{"formula": "Zr3Ti3C2N4", "sg": "Cm, #8", "case": "uniaxial strain ε = +3% along [010]", "xc": "DFT (r2SCAN)", "V/N [Å^3/atom]": 11.3}
{"formula": "Si4GeC2Sn", "sg": "Pm, #6", "case": "under biaxial strain of +1.5% in the (100) plane", "xc": "GFN1-xTB (tight binding)", "V/N [Å^3/atom]": 16.9}
{"formula": "zirconium tungsten germanide (ZrWGe)", "sg": "Ima2, #46", "xc": "DFT (PBEsol)", "density ρ [g/cm3]": 11.33, "average nearest-neighbour interatomic distance [Å]": 2.661, "lattice parameter along the a axis [Å]": 5.269, "b lattice parameter [Å]": 6.273, "unit-cell parameter c [Å]": 6.164, "mean distance d_avg of the 10 nearest atoms from the Ge site [Å]": 2.673}
{"formula": "titanium molybdenum silicide (TiMoSi4)", "sg": "P2/c, #13", "xc": "r²SCAN+rVV10", "remark": "doubtful: it includes the strain energy of another functional's geometry", "enthalpy of formation [eV/atom]": -0.48}
{"formula": "Ge (germanium)", "case": "ultrathin sheet", "xc": "WC", "DOS within ~0.2 eV of E_F [states/eV per atom]": 0.118}
{"formula": "Ni-Pt compound NiPt", "sg": "R-3m, #166", "case": "at 1.5 GPa", "xc": "DFT (PBE)", "computed band gap [eV]": 0.00, "experimental value": "Pt0.5Ni0.5 (alloy, disordered fcc, Fm-3m) at ambient pressure: band gap = 0 eV (a metal, no gap)"}
{"formula": "titanium tantalum carbide (TiTaC2)", "sg": "P4/mmm, #123", "xc": "DFT (PBE)", "V/N [Å^3/atom]": 10.7}
{"formula": "TbNiSb", "sg": "F-43m", "xc": "DFT (LDA)", "maximum local spin moment [Bohr magnetons]": 5.783}
{"formula": "ordered Ge0.25Si0.75O2", "sg": "C2, #5", "case": "at 4 GPa", "xc": "SevenNet-l3i5 (machine-learned potential)", "remark": "without LO-TO splitting", "highest-frequency Γ mode without LO–TO splitting [cm⁻¹]": 1108}
{"formula": "ordered Ga0.5In0.5N", "sg": "P3m1, #156", "xc": "DFT (r2SCAN)", "computed band gap [eV]": 0.66, "experimental value": "Ga0.5In0.5N (alloy, wurtzite, P63mc): band gap = 1.75 eV (film, 295 K, optical absorption)"}
{"formula": "manganese zinc oxide (Mn11ZnO16)", "sg": "C2, #5", "xc": "DFT (r2SCAN)", "maximum local spin moment [Bohr magnetons]": 4.430}
{"formula": "W-Ir-Ag compound W2IrAg", "sg": "Pmm2, #25", "xc": "DFT (PBEsol)", "DOS within ~0.2 eV of E_F [states/eV per atom]": 0.683, "average Fermi velocity [10⁵ m/s]": 3.855}
{"formula": "Sc-Zn-Pb compound Sc2ZnPb", "sg": "P4/mmm, #123", "xc": "TPSS", "DOS within ~0.2 eV of E_F [states/eV per atom]": 0.629, "average Fermi velocity [10⁵ m/s]": 3.176}
{"formula": "NbMo", "sg": "R-3m", "xc": "AM05", "remark": "doubtful: it includes the strain energy of another functional's geometry", "relative energy E_rel (reference: P2/m structure) [meV/atom]": 351.0}
{"formula": "tantalum titanium nitride (TaTiN2)", "sg": "P4/mmm, #123", "xc": "DFT (LDA)", "DOS within ~0.2 eV of E_F [states/eV per atom]": 0.410, "average Fermi velocity [10⁵ m/s]": 8.931}
{"formula": "ordered NbS0.5Se1.5", "sg": "P-6m2, #187", "case": "under biaxial strain of +0.5% in the (0001) plane", "xc": "DFT (LDA)", "remark": "doubtful", "DOS within ~0.4 eV of E_F [states/eV per atom]": 0.720}
{"formula": "Li4SrSe2Cl2", "sg": "P4/mmm, #123", "xc": "DFT (PBEsol)", "enthalpy of formation [eV/atom]": -1.54}
{"formula": "NbO2 (niobium dioxide)", "sg": "Fm-3m, #225", "case": "at 6 GPa", "xc": "DFT (PBEsol)", "DOS within ~0.2 eV of E_F [states/eV per atom]": 1.121, "average Fermi velocity [10⁵ m/s]": 1.970}
{"formula": "ZnO", "sg": "P42/mnm", "xc": "DFT (PBE)", "energy difference ΔE with respect to the wurtzite phase [meV/atom]": 23.19}
{"formula": "AgInAsI", "sg": "R3m, #160", "xc": "DFT (LDA)", "remark": "without LO-TO splitting", "highest-frequency Γ mode without LO–TO splitting [cm⁻¹]": 224}
{"formula": "Si2SnGeO8", "sg": "Cmm2, #35", "xc": "hybrid DFT (HSE06)", "computed band gap [eV]": 4.36}
{"formula": "SiO2 (silicon dioxide)", "sg": "P6_222, #180", "xc": "PBE+D3(BJ)", "enthalpy of formation [eV/atom]": -2.66, "experimental value": "SiO2 (alpha quartz, P3121): formation enthalpy = -910.94 kJ/mol, or -3.1471 eV/atom"}
{"formula": "indium gallium aluminum antimonide (InGaAlSb3)", "sg": "P3m1, #156", "xc": "DFT (PBEsol)", "enthalpy of formation [eV/atom]": -0.08}
{"formula": "AgCl (silver(I) chloride)", "sg": "P6_3mc, #186", "xc": "PBE+D3", "remark": "doubtful: it relaxed to a cell whose proportions differ from the given one's by over 8%; without LO-TO splitting", "highest-frequency Γ mode without LO–TO splitting [cm⁻¹]": 180, "experimental value": "AgCl (Fm-3m): highest zone-centre phonon = 119 cm⁻¹ (25 K, far-infrared reflection)"}
{"formula": "CdSnH3F3", "sg": "Pmmm, #47", "xc": "DFT (PBEsol)", "lattice parameter along the a axis [Å]": 3.709, "b lattice parameter [Å]": 4.086, "unit-cell parameter c [Å]": 8.822, "density ρ [g/cm3]": 3.616, "average nearest-neighbour interatomic distance [Å]": 1.940}
{"formula": "platinum palladium silicide (PtPdSi2)", "sg": "Pmn2_1, #31", "case": "uniaxial strain ε = +1% along [010]", "xc": "DFT (PBE)", "lattice parameter along the a axis [Å]": 3.546, "b lattice parameter [Å]": 5.690, "unit-cell parameter c [Å]": 6.054, "density ρ [g/cm3]": 9.725, "average nearest-neighbour interatomic distance [Å]": 2.452, "shortest bond length from Si to its first coordination sphere [Å]": 2.442}
{"formula": "zinc-blende indium(III) phosphide", "xc": "PET-OMat-S (machine-learned potential)", "V/N [Å^3/atom]": 26.5, "experimental value": "volume = 25.03 Å³/atom (diffraction)"}
{"formula": "α-Sn", "sg": "Fd-3m", "case": "+1.5% uniaxial strain along [111]", "xc": "DFT (PBE)", "DOS within ~0.2 eV of E_F [states/eV per atom]": 0.064}
{"formula": "ordered In0.75Ga0.25Te", "sg": "I-42m, #121", "xc": "DFT (r2SCAN)", "enthalpy of formation [eV/atom]": -0.37}
{"formula": "ordered Nb0.5Ta0.5", "sg": "P4/mmm, #123", "case": "keeping the HfTa lattice", "xc": "AM05", "DOS within ~0.2 eV of E_F [states/eV per atom]": 1.408, "average Fermi velocity [10⁵ m/s]": 4.612}
{"formula": "ordered Ta0.5Nb0.5N", "sg": "Pm, #6", "case": "uniaxial strain ε = -1% along [100]", "xc": "DFT (PBEsol)", "DOS within ~0.4 eV of E_F [states/eV per atom]": 0.136, "elastic strain energy [meV/atom]": 1.597, "uniaxial stress (+ tensile, − compressive) [GPa]": -4.369}
{"formula": "Cu2ZnSnSe4", "sg": "I-42m", "xc": "DFT (PBE)", "V/N [Å^3/atom]": 24.0, "experimental value": "volume = 22.93 Å³/atom (diffraction)"}